DFT results

ThCr2Si2-type Ir$_{2}$LaSi$_{2}$; PBEsol; lattice constant a: 4.102 Å; lattice constant c: 10.25 Å; density: 11.16 g/cm³; mean distance to the nearest neighbour: 2.564 Å [experiment: a = 4.094, c = 10.248 Å (diffraction)]
Au$_{2}$In$_{2}$O$_{3}$S$_{3}$ [C2], under biaxial strain of +1% in the (100) plane; PBEsol; lattice constant a: 13.11 Å; lattice constant b: 4.080 Å; lattice constant c: 8.435 Å; density: 7.207 g/cm³; mean distance to the nearest neighbour: 2.088 Å; shortest distance from O to its first shell of neighbours: 2.073 Å